Computed values

VCsCl$_{6}$ [F$\bar{4}$3m] by WC -> computed direct band gap 1.006 eV
Zn4PbGeO8 [C2/m] by r²SCAN -> computed direct band gap 0.934 eV
SrCaTi4O10 [P1] by GGA-PBEsol -> computed direct band gap 2.986 eV
ZnN$_{6}$ [C2], (001) biaxial strain, ε$_{∥}$ = -3%, ε$_{⊥}$ = 0 by DD-r2SCANH -> computed direct band gap 6.554 eV
C$_{22}$H$_{14}$ [P$\bar{1}$], pressure: 0.5 GPa by HISS -> computed direct band gap 1.262 eV; vs expt.: C22H14 (P-1) at ambient pressure: optical gap = 1.78 eV (10 K, reflectance and transmission)
Li2HPS4 [P1], -3% uniaxial strain along [100] by TASK -> computed direct band gap 3.731 eV
P [R$\bar{3}$m] by HSE06+D3 -> computed direct band gap 4.083 eV; vs expt.: P (orthorhombic layered black phosphorus, Cmce): band gap = 0.3 eV (electrical measurements)
InSe, nanosheet by vdW-DF-C09 -> computed direct band gap 1.600 eV
C$_{8}$H$_{12}$N$_{4}$ [P$\bar{1}$] by r2SCAN+rVV10 -> computed direct band gap 3.466 eV
Pt$_{2}$Hf$_{2}$S$_{3}$Se$_{5}$ [P3m1], pressure: 2 GPa by HSE06+D3(BJ) -> computed direct band gap 1.479 eV
TiSeHBr [R3m], in the HfSeHBr lattice by GW (G0W0 from HSE06) -> computed direct band gap 2.272 eV
kesterite-type SnZnCu$_{2}$S$_{4}$, -3.6% axial strain in the [110] direction by HSE -> computed direct band gap 1.450 eV, strain-induced change in total energy 7.373 meV/atom, uniaxial stress σ (positive in tension) -3.134 GPa
GaSb$_{2}$Se [C2/m], starting from the C2/m structure by r2SCANh -> computed direct band gap 1.051 eV
C$_{8}$H$_{18}$N$_{2}$Se$_{4}$ [C2/m], in the C$_{8}$H$_{18}$N$_{2}$S$_{4}$ lattice by HSE12s -> computed direct band gap 2.443 eV
BaCaP$_{2}$Te$_{3}$Se$_{3}$ [P1] by M06-SX -> computed direct band gap 2.330 eV
PtSeS [P2/m], P2/m order with 67% unlike pairs by HSE06+D3 -> computed direct band gap 1.472 eV